DFT results

With DFT (r2SCAN), we obtain for ZrHfO4 [P-4m2] (at 9 gigapascals) a volume per atom of 10.7 Å³/atom.

Calculations on Nb4CN3 [P-3m1] with PET-MAD-S 1.6 (machine-learned potential) yield a volume per atom of 10.9 Å³/atom.

With CHGNet 0.3.0 (machine-learned potential), we obtain for LaCeO3 [P3m1] (ε_biax = +0.8% in the (0001) plane) a volume per atom of 16.1 Å³/atom.

With DFT-PBE, we obtain for AgBeP [P4/nmm] a volume per atom of 14.6 Å³/atom.

With DFT-PBEsol, we obtain for In4GaPAs4 [I4mm] a volume per atom of 21.8 Å³/atom.

Calculations on In2PAs [Cm] with DFT-PBEsol yield a volume per atom of 26.8 Å³/atom.

Calculations on Cd2ZnTe3 [I-4m2] (at 1 GPa) with DFT-PBEsol yield a volume per atom of 31.4 Å³/atom.

With rev-vdW-DF2, we obtain for Sn4C3Ge [P3m1] (uniaxially strained by -0.75% along [0001]) a volume per atom of 19.0 Å³/atom.

With DFT-PBE, we obtain for Cd4S3Se [P3m1] a volume per atom of 27.0 Å³/atom.

Calculations on W2SSe2Te [P3m1] (P3m1 order with 22% unlike pairs) with r2SCAN+D3(BJ) yield a volume per atom of 21.0 Å³/atom.

Calculations on Ga4AlNP4 [R3m] with GFN1-xTB (tight binding) yield a volume per atom of 20.5 Å³/atom.

With DFT-PBE, we obtain for TaNb5P6 [Imm2] a volume per atom of 16.0 Å³/atom.

With SevenNet-0+D3(BJ) (machine-learned potential), we obtain for Zn5Se2Te3 [R3m] a volume per atom of 25.9 Å³/atom.

Calculations on Hf3GeO8 [Pm-3m] with r2SCAN+rVV10 yield a volume per atom of 10.2 Å³/atom.

With DFT-PBEsol, we obtain for Cr2AlGaO6 [R3] (remark: not the ground state) a volume per atom of 9.4 Å³/atom.

Calculations on CsKY2Cd2N4 [I-42m] (ε_biax = +0.8% in the (001) plane) with PET-MAD-S 1.6 (machine-learned potential) yield a volume per atom of 24.2 Å³/atom.

Calculations on CsCu2I3 [Cmcm] with PET-OMat-S (machine-learned potential) yield a volume per atom of 36.7 Å³/atom. When it is measured, the volume is 35.30 Å³/atom (diffraction).

Calculations on AuNiPdSn [P3m1] with DFT-PBEsol yield a volume per atom of 17.7 Å³/atom.

Calculations on fcc Ti with WC yield a volume per atom of 16.6 Å³/atom. In the lab, Ti (P63/mmc) shows a volume of 17.66 Å³/atom (diffraction).

Calculations on Zn2SSe [R-3m] with PET-MAD-S 1.6 (machine-learned potential) yield a volume per atom of 17.4 Å³/atom.

With DFT-PBEsol, we obtain for VS2 [Pa-3] (-1% biaxial strain in the (001) plane) a volume per atom of 15.7 Å³/atom.

Calculations on Nb4Zn3In6Si3 [Pmm2] with PET-OMat-S (machine-learned potential) yield a volume per atom of 18.2 Å³/atom.

Calculations on In4GaP3Sb2 [R3m] (ε_biax = -3% in the (11-20) plane) with SevenNet-0 (machine-learned potential) yield a volume per atom of 28.3 Å³/atom.

Calculations on rock salt TiN with DFT (LDA) yield a volume per atom of 9.1 Å³/atom. As measured, it has a volume of 9.51 Å³/atom (diffraction).

With LDA+U, we obtain for BaPbTi2O6 [P4/mmm] a volume per atom of 12.3 Å³/atom.

With bond-order (force field), we obtain for CdZnTe2 [P-4m2] (ε_biax = +2.4% in the (110) plane) a volume per atom of 31.3 Å³/atom.

With DFT (r2SCAN), we obtain for AlNbO4 [Cmmm] (uniaxially strained by +1% along [001]) a volume per atom of 10.5 Å³/atom.

Calculations on Ga6AlAs6Sb [Cm] with DFT (LDA) yield a volume per atom of 23.3 Å³/atom.

Calculations on Ruddlesden-Popper Sr2HfO4 [I4/mmm] (ε_biax = +1.6% in the (100) plane) with DFT-PBE yield a volume per atom of 15.9 Å³/atom.

Calculations on CSiO4 [P-3m1] with DFT-PBE yield a volume per atom of 14.1 Å³/atom.

Calculations on YScIn2N4 [R-3m] (uniaxially strained by -3% along [11-20]) with DFT (r2SCAN) yield a volume per atom of 12.6 Å³/atom.

With DFT-PBEsol, we obtain for Ag2S [Cmcm] a volume per atom of 19.3 Å³/atom. Experimentally, Ag2S (P21/c) has a volume of 18.95 Å³/atom (diffraction).